Computed values

PBE gives MoTaN in P4/nmm, #129 a density of 12.90 g/cm³, an energy above competing phases of -2 meV/atom, a cohesive energy of 7.33 eV/atom and a states at Fermi level of 0.25 per eV per atom. TASK predicts that cubic YOF in F-43m, #216 has a calculated band gap of 7.52 eV. In experiments on YOF (R-3m), the band gap is 7.2 eV (powder). r²SCAN predicts that Zr2CsAsTe2 in P-3m1, #164 has a formation energy of -1.24 eV per atom. r²SCAN predicts that GaPd in Pnma, #62 has a calculated band gap of 0.00 eV. r2SCAN+rVV10 gives the Be2BaO3 (0001) surface in R-3m, #166 an ionization potential of 5.33 eV. VASP (mBJ) gives a layer of sphalerite-structure GaN 8 micrometres thick containing 2 × 10¹⁵ dopants per cubic centimetre a breakdown voltage of 1350 V and an electrons' drift velocity at breakdown of 1.04 10⁷ cm/s. r2SCAN+rVV10 gives WCa6H12 in R-3, #148 a density of 3.03 g/cm³, an energy above competing phases of 154 meV/atom and a cohesive energy of 3.12 eV/atom. HSE (33% exact exchange) defect energies in mass action predicts that GaSb containing 10^18.83 Be atoms/cm³, grown at 400 °C and anion richness 0.7 (0 = anion-poor, 1 = anion-rich) (remark: an upper limit) has a log10 of the compensating charge per cm³ of 12. r2SCAN, for its lowest face gives Y2CF2 in P-3m1, #164 a surface energy of 0.36 J/m² and an ionisation energy of the face of 4.05 eV. r2SCAN+rVV10 gives the AlBe2CsS4 (011) surface in Ima2, #46 a surface energy of 0.44 J/m². r²SCAN gives RhCu6Au in Fm-3m a net magnetic moment of 0.00 μB per atom. VASP (PBEsol) predicts that ZnTe containing 10^19 Li atoms/cm³, grown at 800 °C and anion richness 1 (0 = anion-poor, 1 = anion-rich) (remark: in holes, at the solubility limit) has a log10 of the doping limit per cm³ of 20.28. r²SCAN gives the He interstitial in delta′-Ti2N in I4_1/amd, #141 a binding energy of one added He atom of -3.16 eV, a volume that one added He atom takes up of 3.6 Å³ and a change of the cell's net moment with one He atom added of 0.00 μB. VASP (PBE, initial state) gives the +0.5%-strained surface with Cl–Si(O)(O)–S–Si–Cl dimers a Si 2p shift of the right atom of 0.70 eV. r2SCAN+rVV10 gives Li4K2O3 in I4/mmm, #139 a calculated band gap of 4.14 eV. VASP (PBEsol) gives SnO containing 10^19.55 Na atoms/cm³, grown at 550 °C and anion richness 1 (0 = anion-poor, 1 = anion-rich) a log10 of the holes per cm³ of 19.59, a log10 of the compensating charge per cm³ of 13.97, a log10 of the solubility per cm³ of 19.27 and a supersaturation of 0.0663 eV. r2SCAN+rVV10 gives ThTe2 in Immm (no spin) a volume of 32.0 Å³ per atom. r²SCAN gives the NiCsAs (001) surface in Pnma, #62 a work function of 2.06 eV. r²SCAN predicts that Ti5Zr2N8 in P-1, #2 has a calculated band gap of 0.00 eV. HSE06 gives ZnF2 in P-3m1, #164 a calculated band gap of 6.51 eV. Measurements on ZnF2 (P42/mnm) find a band gap of 7.0 eV. r2SCAN+rVV10 gives Pb5Pd4 in R3m, #160 a net magnetic moment of 0.00 μB per atom. Our DFT code (PBEsol) gives (4O + 1H)/Si(001) in geometry 15937d an energy from the start of 0.03 eV. r²SCAN gives Mn2NiGe2 in P-6m2 a net magnetic moment of 0.00 μB per atom. r²SCAN gives MgSrBaGe2 in Amm2, #38 a formation energy of -0.66 eV per atom. Our DFT code (r2SCAN) predicts that Be-doped (10^17.4 cm⁻³) GaAs alloyed with 32% AlAs and grown at 700 °C with an anion share of 0.5 has a log10 of the holes per cm³ of 17.35 and a supersaturation of -1.00 eV. VASP (PBEsol) gives AlSb with 4% GaSb, doped with 10^18.5 cm⁻³ Zn, grown at 530 °C with anion share 0.5 and 10^−3 bar of hydrogen, annealed at 350 °C a log10 of the holes per cm³ of 18.50, an acceptor level of 0.0295 eV, a log10 of the compensating charge per cm³ of 12.62 and a supersaturation of -0.550 eV. r2SCAN+rVV10 gives the AuYSb (111) surface in F-43m, #216 a surface energy of 0.64 J/m². Our DFT code (r2SCAN) predicts that 4H-SiC, doped with 10^17.5 cm⁻³ Al and 10^17.2 cm⁻³ Sn, grown at 1950 °C with anion share 1 and 10^−1 bar of hydrogen (remark: hydrogen from H2 or its compound with the anion, whichever gives it the lower chemical potential) has a log10 of the holes per cm³ of 17.09, a log10 of the compensating charge per cm³ of 12.99, a log10 of the solubility per cm³ of 20.42 and a supersaturation of 0.0458 eV. r2SCAN+rVV10 predicts that CaSn2Cl6 in R-3m has a density of 3.14 g/cm³, an energy above competing phases of 80 meV/atom and a cohesive energy of 3.56 eV/atom. RPBE gives the InCu4Zr (111) surface in F-43m, #216 an adsorption energy of H by RPBE of -0.43 eV, an adsorption energy of CH3 by RPBE of 1.02 eV and an adsorption energy of H less that of CH3 by RPBE of -1.46 eV. r²SCAN predicts that RhCaGe in Pnma, #62 has a net magnetic moment of 0.00 μB per atom. a learned potential, on a structure that the potential relaxed and DFT didn't gives Ga5Cu2RuNi2 in R-3m, #166 a volume by a learned potential, on a structure that it relaxed and DFT didn't of 12.83 Å³ per atom, a formation energy by a learned potential, on a structure that it relaxed and DFT didn't of -0.266 eV per atom and an energy above rivals by a learned potential, on a structure that it relaxed and DFT didn't of 119 meV per atom.